VTa₂C₃ in C2/c, strained +3.38% in shear between [100] and [010] by rSCAN → average DOS within approximately ±0.4 eV of the Fermi level 0.418 states/eV per atom
InAlN₂ in P3m1 by PBEsol → K_0 162 GPa
Co₃IrGeSi₃ in R3, pressure: 5 GPa by PET-OMat-S (machine-learned potential) → lowest zone-centre optic mode frequency (negative when imaginary) 119.5 cm^-1
Pb₄SSe₂Te in R3m, (0001) plane strained biaxially by +1% by LDA → hole conductivity effective mass (directional harmonic mean) 0.121 m_0
InTe in R3m by PBE+D3(BJ) (remark: without LO-TO splitting) → highest-frequency Γ mode without LO–TO splitting 203 cm^-1
YTaCu2Si4 in P4mm, +0.8% biaxial strain in the (110) plane by PBE → atomic volume 16.2 Å³/atom
ZnCdTe₂ in P3m1 by PBEsol (remark: without LO-TO splitting) → highest-frequency Γ mode without LO–TO splitting 176 cm^-1
AlInP₂ in F4̄3m by PBEsol → atomic volume 22.8 Å³/atom
Sb in Pm-3m by r2SCAN (remark: doubtful: the k-mesh, or the interpolation on it, may be too coarse) → atomic volume 29.6 Å³/atom; vs experiment: volume = 31.55 Å³/atom (diffraction)
MnNaAsO₄ in Pnma by PBE (remark: not the ground state) → formation energy per atom -1.51 eV per atom
AlCuRu in F4̄3m by LDA → atomic volume 14.3 Å³/atom
Al₂Ru in I4/mmm by PBEsol → length of lattice vector a 3.122 Å, c-axis length 8.424 Å, density ρ 6.272 g cm⁻³, average distance from each atom to its closest neighbor 2.582 Å; vs experiment: Al2Ru (Fddd): density = 6.206 g/cm³ (X-ray)